First-principles data

Within PBE, Au₃In₂Pb (C2) is found to have a crystallographic density Dx of 11.91 g/cc, an average nearest-neighbor distance ⟨dNN⟩ of 2.903 Å, a unit-cell edge length a of 9.130 Å, a unit-cell parameter b of 5.270 Å, a lattice parameter c of 5.957 Å and a conventional unit cell angle β of 90.09 °. Within PBE, HfZr₃O₈ (C2/m) is found to have a crystallographic density Dx of 6.200 g/cc, an average nearest-neighbor distance ⟨dNN⟩ of 2.108 Å, a unit-cell edge length a of 9.774 Å, a unit-cell parameter b of 6.504 Å, a lattice parameter c of 4.889 Å and a conventional unit cell angle β of 90.07 °. Within PBEsol, GeSiC₂ (P6₃mc) is found to have a crystallographic density Dx of 4.631 g/cc and an average nearest-neighbor distance ⟨dNN⟩ of 1.908 Å. Within PBE, CdZn₃S₄ (R3m) is found to have a crystallographic density Dx of 4.196 g/cc, an average nearest-neighbor distance ⟨dNN⟩ of 2.377 Å, a unit-cell edge length a of 3.927 Å, a lattice parameter c of 38.83 Å and an avg. NN distance at the S site (4 neighbors) of 2.415 Å. In the lab, unstrained RuSi (cubic, T^4, P213) shows a density of 8.3 g/cm³. Within PBE, FeSi-type RuSi (P213) (-0.75% biaxial strain in the (110) plane) is found to have a crystallographic density Dx of 8.162 g/cc, an average nearest-neighbor distance ⟨dNN⟩ of 2.388 Å, a shortest bond length from Ru to its first coordination sphere of 2.381 Å, a longest center-to-vertex distance in the Ru coordination polyhedron of 2.906 Å and a strain perpendicular to the (110) plane of 0.559 %. Experiment gives CdAl2S4 (Fd-3m) a density of 3.65 g/cm³ (spinel, metastable high-pressure phase, X-ray density) and a = 10.24 Å (powder, experimental value quoted from ICSD 43025). spinel CdAl₂S₄ was studied in PBEsol, where its crystallographic density Dx equals 3.630 g/cc, its average nearest-neighbor distance ⟨dNN⟩ equals 2.433 Å, its unit-cell edge length a equals 10.25 Å and its avg. NN distance at the Cd site (4 neighbors) equals 2.472 Å. Within PBEsol, SiWO₅ (Amm2) is found to have a crystallographic density Dx of 6.036 g/cc, an average nearest-neighbor distance ⟨dNN⟩ of 1.815 Å, a unit-cell edge length a of 3.652 Å, a unit-cell parameter b of 3.670 Å, a lattice parameter c of 11.98 Å and an avg. NN distance at the Si site (5 neighbors) of 1.826 Å. In the lab, PdS2 (Pbca) shows a density of 4.91 g/cm³. pyrite-type PdS₂ was studied in PBE+D3(BJ), where its crystallographic density Dx equals 5.568 g/cc, its average nearest-neighbor distance ⟨dNN⟩ equals 2.199 Å, its unit-cell edge length a equals 5.881 Å and its shortest interatomic distance involving Pd equals 2.493 Å.